Formula  Symmetry  System  Theory  Remark  Result  experimental value
K4CuP2S8  P-1, No. 2  -  PBEsol  without LO-TO splitting  ω_max(Γ) 581 cm⁻¹  -
TaAu6Al  P4/mmm, No. 123  -  TM  -  DOS near E_F (about ±0.2 eV) 0.329 states/eV per atom  -
Ti2Nb2Ru  I4/mmm  -  HSE06  -  mean atomic volume 16.1 A^3/atom  -
Si3Se4  Pbam, No. 55  +0.8% uniaxial strain along [010]  r2SCAN  -  calculated band-gap energy 0.00 eV  -
CdLa2N2  I4/mmm, No. 139  -  PET-MAD-S 1.6 (machine-learned potential)  doubtful: it relaxed to a cell whose proportions differ from the given one's by over 8%  Voigt–Reuss–Hill shear modulus 43.88 GPa; E_Hill 107.9 GPa; elastic tensor component C11 171.5 GPa; elastic tensor component C12 68.92 GPa; elastic tensor component C13 34.74 GPa; elastic tensor component C33 65.03 GPa  -
Cs2NaRhCl6  Fm-3m, No. 225  -  TASK  doubtful  hole conductivity effective mass (directional harmonic mean) 3.980 mₑ  -
ZnPbAs2  I-42d, No. 122  at 2 GPa  PBEsol  -  lowest ω_opt(Γ) (< 0 if imaginary) 41.49 cm⁻¹  -
CaBeSi2N4  I-4, No. 82  -  SevenNet-0 (machine-learned potential)  without LO-TO splitting  ω_max(Γ) 847 cm⁻¹  -
ordered Ta0.5Nb0.5OBr2I  Cm, No. 8  -  r2SCAN+D3(BJ)  -  mean atomic volume 28.0 A^3/atom  -
LaAlGe  I4_1md, No. 109  -  PBEsol  -  DOS near E_F (about ±0.2 eV) 0.197 states/eV per atom  -
Al3Ga3P4As2  P3m1  -  PBEsol  -  compression modulus 80 GPa  -
NbIr3  Pm-3m, No. 221  -  r2SCAN+D3(BJ)-ATM  -  mean atomic volume 14.7 A^3/atom  volume = 14.72 Å³/atom (diffraction)